First-principles data

* Al2Pt2Ba (P4/nmm): MACE-MPA-0 (machine-learned potential) V/N 21.5 Å3/atom
* Mo3Cr3Ge2 (R32): MACE-MPA-0 (machine-learned potential) V/N 13.9 Å3/atom
* ordered Rb0.5Na2.5As (Immm): MACE-MPA-0 (machine-learned potential) V/N 32.4 Å3/atom
* Ga2IrV4Zr (I4/mmm): PBEsol V/N 14.2 Å3/atom
* Pt2ThSi2 (Fmmm): SevenNet-l3i5 (machine-learned potential) V/N 18.1 Å3/atom
* half-Heusler IrHfAs: PBEsol V/N 18.6 Å3/atom
* Pb2FeLiO6 (C2/c): PBEsol (remark: not the ground state) V/N 13.3 Å3/atom
* Hg2Cd4Se5Te (Cm): r2SCAN V/N 30.1 Å3/atom
* ordered AgZn2Al0.5Ga0.5Se4 (Amm2): HSE06 V/N 24.0 Å3/atom
* TlNaCsSb (R3m): PBEsol V/N 38.0 Å3/atom
* Sc2SiSe (Cmcm): PBEsol V/N 18.6 Å3/atom
* ordered Sc2Al0.5In0.5Si2 (P4/m): LDA V/N 17.2 Å3/atom
* HfIrSb (P-42m): PET-OMat-S (machine-learned potential) V/N 21.7 Å3/atom
* Pt5Mg2P2 (P4/mmm): r2SCAN V/N 15.4 Å3/atom
* Rb6Na2Au4Bi3Sb (Cm): r2SCAN V/N 36.2 Å3/atom
* ordered InAs0.5Sb0.5 (P4/nmm): SevenNet-0 (machine-learned potential) V/N 27.8 Å3/atom
* Y3LaO6 (Cm): PBEsol V/N 13.9 Å3/atom
* Pt3Cu4Al (R3m): r²SCAN+D3(BJ) V/N 13.3 Å3/atom
* BaZnO2 (Cmcm): WC V/N 15.3 Å3/atom; vs observed: BaZnO2 (P3121): volume 17.00 Å³/atom (diffraction)
* Sn4Cu2Sr3 (C2/m): PBEsol V/N 27.9 Å3/atom
* magnesium sulfate (I-4): HSE06 V/N 17.7 Å3/atom; vs observed: MgSO4 (Pnma): volume 11.35 Å³/atom (293 K, diffraction)
* MoNb3As6 (Cm): PET-OMAD-S (machine-learned potential) V/N 18.1 Å3/atom
* ordered ZnSn0.25Si0.25Ge0.5P2 (Cm): PET-OMAD-S (machine-learned potential) V/N 20.2 Å3/atom
* In5Rh2Ba (Immm): r2SCAN V/N 24.2 Å3/atom
* La4Ir4ZnPd3 (P2/m): PET-OMAD-S (machine-learned potential) V/N 18.9 Å3/atom
* W3Ti2 (R-3m): EAM (force field) V/N 16.7 Å3/atom
* SnRu2U2 (P4/mbm): MACE-MPA-0 (machine-learned potential) V/N 20.0 Å3/atom
* PdPt4Ru (P4/mmm): PBEsol V/N 14.6 Å3/atom
* InYSe3 (Cm): rev-vdW-DF2 V/N 28.8 Å3/atom
* ordered InGa0.5Al0.5S3 (C2/c): PBEsol V/N 22.5 Å3/atom
* Mg12Rb2CsAs9 (Cmmm): HSE06 V/N 26.5 Å3/atom
* Fe2CoNi5 (Cmmm): r2SCAN V/N 10.9 Å3/atom